DFT results

## alpha-quartz silica (space group No. 154), uniaxial strain ∥ [0001]: +1%
non-SCC DFTB (tight binding) results
E_strain: 0.274 meV/atom
stress along the uniaxial loading direction (positive for tension): 0.694 GPa

## Pb₃HfSn₂O₉ (lead hafnium tin oxide) (space group No. 65), with the lattice vectors of Pb₃HfTi₂O₉
PBE results
⟨dNN⟩: 2.170 angstrom
average nearest-neighbor distance at the 6-coordinate Sn site: 2.016 angstrom

## Mg2AsCl (space group P3m1), +2.4% biaxial strain in the (0001) plane, other dimensions held
MACE-MPA-0+D3(BJ) (machine-learned potential) results
remark: without LO-TO splitting
highest-frequency Γ mode without LO–TO splitting: 309 1/cm

## C14 Mn₂Ti
LDA results
density of states within about 0.4 eV of the Fermi energy: 1.262 states/eV per atom

## Sn₇Ge₂Si₇ (space group No. 156)
r2SCAN results
lattice parameter a: 4.192 angstrom
c: 27.84 angstrom
ρ: 4.596 g/cm³
⟨dNN⟩: 2.529 angstrom
shortest Si–neighbor distance in the first coordination shell: 2.344 angstrom
longest Si–neighbour distance in the first coordination sphere: 2.627 angstrom

## Sr₂TiZrO₆ (strontium titanium zirconium oxide) (space group No. 123), with the lattice vectors of Ca₂TiZrO₆
r2SCAN+rVV10 results
average electron effective mass: 0.62 m_e

## MoAsBr (space group P-6m2)
LDA results
density of states within about 0.2 eV of the Fermi energy: 0.915 states/eV per atom

## Nb-W-Mo compound Nb₂WMo (space group No. 25)
MACE-MPA-0 (machine-learned potential) results
formation enthalpy: -0.06 eV/atom

## wurtzite cadmium selenide (space group No. 186)
PBE results
single-crystal elastic constant C33: 74.96 GPa
single-crystal elastic constant C44: 12.86 GPa
Voigt-Reuss-Hill Poisson ratio ν_VRH: 0.352
longitudinal acoustic velocity (polycrystalline average): 3.486 km s⁻¹
polycrystalline transverse sound velocity: 1.666 km s⁻¹
Debye temperature from elastic constants: 180.3 K
experimental value: C33 83.6 GPa (hexagonal, single crystal, constant electric field), C44 13.2 GPa, Poisson's ratio 0.37, longitudinal speed of sound 3.86 km/s (single crystal, 300 K, piezoelectrically active mode), transverse speed of sound 1.622 km/s (polycrystal, 295 K, ultrasonic pulse-echo), Debye temperature 181 K

## α-zinc thioaluminate
PBE results
calculated Eg^dir: 2.518 eV

## cubic perovskite LaScO₃
r2SCAN results
cell volume per atom: 13.3 Å³/atom
experimental value: LaScO3 (Pnma): volume 13.31 Å³/atom (diffraction)

## cubic perovskite silver tantalate
HSE06@PBE results
calculated band gap: 3.31 eV